Experimentally, FeNi (P4/mmm) has a volume of 11.49 Å³/atom (diffraction).
Q: What does PET-OMat-S (machine-learned potential) give for the Fe-Ni compound FeNi in #156?
A: The V/N is 11.2 Å^3/atom.

Task: estimate the MACE-MPA-0 (machine-learned potential) result for Al3GaSe6 in R3.
Answer: V/N 21.2 Å^3/atom

Q: What does DFT-PBEsol give for Cd4MnSe5 (cadmium manganese selenide) in #160 (at 1 GPa)?
A: The V/N is 27.0 Å^3/atom.

Task: estimate the PBEsol+D3 result for Cd2SeTe in #31.
Answer: V/N 30.3 Å^3/atom

Q: What does DFT-PBEsol give for BaTi3O6 in P4/mmm?
A: The V/N is 11.7 Å^3/atom.

Q: What does DFT (LDA) give for the Ag-In compound Ag7In3 in #156 (under biaxial strain of -1.5% in the (0001) plane)?
A: The V/N is 17.8 Å^3/atom.

Experimentally, Ag (Fm-3m) has a volume of 16.87 Å³/atom (diffraction).
Task: estimate the DFT-PBE result for Ag.
Answer: V/N 18.1 Å^3/atom

Q: What does MEAM (force field) give for the Mn-Fe-Co-Ni compound MnFeCo3Ni3 in #166 (under biaxial strain of -1.5% in the (0001) plane)?
A: The V/N is 11.0 Å^3/atom.

Task: estimate the DFT-r2SCAN result for MgCdZnTe3 (magnesium cadmium zinc telluride) in #156.
Answer: V/N 32.5 Å^3/atom

Task: estimate the SevenNet-0 (machine-learned potential) result for InGaAsSb in Pmm2.
Answer: V/N 29.8 Å^3/atom

Task: estimate the SCAN result for Au3TaS2Te2 in #35 (under biaxial strain of -2.4% in the (010) plane).
Answer: V/N 26.1 Å^3/atom

Measurements on unstrained InGaO3 (P63/mmc) find a volume of 11.42 Å³/atom (diffraction).
Task: estimate the SevenNet-0 (machine-learned potential) result for hexagonal InGaO3 in P63/mmc (+1% uniaxial strain along [0001]).
Answer: V/N 12.0 Å^3/atom

Task: estimate the DFT-PBEsol result for HfPd2NiSi4 (hafnium palladium nickel silicide) in #6.
Answer: V/N 14.6 Å^3/atom

Q: What does GFN1-xTB (tight binding) give for NbMo3S8 (niobium molybdenum sulfide) in #187 (remark: doubtful: it relaxed to a cell whose proportions differ from the given one's by over 8%)?
A: The V/N is 17.4 Å^3/atom.

In the lab, AlSb (F-43m) at ambient pressure shows a volume of 28.86 Å³/atom (diffraction).
Q: What does DFT-PBEsol give for wurtzite AlSb (at 0.5 GPa)?
A: The V/N is 28.8 Å^3/atom.

Q: What does DFT (LDA) give for CuHfN2 (copper hafnium nitride) in #156 ([0001] axis strained uniaxially by -1.5%)?
A: The V/N is 11.1 Å^3/atom.

Q: What does DFT-PBEsol give for CoIrNi2CuAl5 in Pm?
A: The V/N is 12.2 Å^3/atom.

Experimentally, BaSi (Cmcm) has a volume of 30.97 Å³/atom (diffraction).
Task: estimate the DFT-PBE result for BaSi (barium silicide) in #63.
Answer: V/N 31.9 Å^3/atom

Task: estimate the DFT-PBE result for the Mo-Ag-Cu compound Mo2Ag2Cu in #107.
Answer: V/N 15.6 Å^3/atom

Q: What does DFT-PBE give for GeSiO4 in #4 ([100] axis strained uniaxially by +2%)?
A: The V/N is 15.8 Å^3/atom.

In experiments on unstrained Ta2O5 (Pmmm), the volume is 12.73 Å³/atom (diffraction).
Task: estimate the PET-MAD-S 1.6 (machine-learned potential) result for Ta2O5 (tantalum oxide) in #12 ([010] axis strained uniaxially by +0.8%).
Answer: V/N 17.2 Å^3/atom

Experiment gives ZrB2 (P6/mmm) a volume of 10.18 Å³/atom (diffraction).
Task: estimate the DFT-r2SCAN result for AlB2-type ZrB2.
Answer: V/N 10.3 Å^3/atom

Task: estimate the GFN1-xTB (tight binding) result for In6PAs5 in Cm (-3% biaxial strain in the (100) plane).
Answer: V/N 27.2 Å^3/atom

Task: estimate the DFT-PBEsol result for In2GaAlN4 (indium gallium aluminum nitride) in #8 (under biaxial strain of +0.8% in the (001) plane).
Answer: V/N 13.2 Å^3/atom

Task: estimate the PET-OMAD-S (machine-learned potential) result for La2NP in R-3m (-0.5% biaxial strain in the (0001) plane).
Answer: V/N 22.2 Å^3/atom

Q: What does EAM (force field) give for the W-Mo compound WMo in #65 (under biaxial strain of -1% in the (001) plane)?
A: The V/N is 15.6 Å^3/atom.

Task: estimate the DFT-PBE result for InAlSe3 (indium aluminum selenide) in #161.
Answer: V/N 23.6 Å^3/atom

Task: estimate the PET-MAD-S 1.6 (machine-learned potential) result for GeSi4 in #166 ([1-100] axis strained uniaxially by +0.75%).
Answer: V/N 20.7 Å^3/atom

Q: What does rVV10 give for TiV3O8 (titanium vanadium oxide) in #10?
A: The V/N is 10.2 Å^3/atom.

In the lab, unstrained CaMgC2O6 (R-3) shows a volume of 10.67 Å³/atom (297 K, diffraction).
Q: What does r2SCAN+rVV10 give for dolomite CaMgC2O6 (under biaxial strain of -1.2% in the (0001) plane)?
A: The V/N is 10.4 Å^3/atom.

Task: estimate the DFT (LDA) result for HgZnTe2 (mercury zinc telluride) in #156 (under biaxial strain of -1.5% in the (0001) plane).
Answer: V/N 30.3 Å^3/atom

In experiments on unstrained WC (P-6m2), the volume is 10.32 Å³/atom (diffraction).
Q: What does DFT (LDA) give for hexagonal WC in #187 (under biaxial strain of -3% in the (0001) plane)?
A: The V/N is 9.7 Å^3/atom.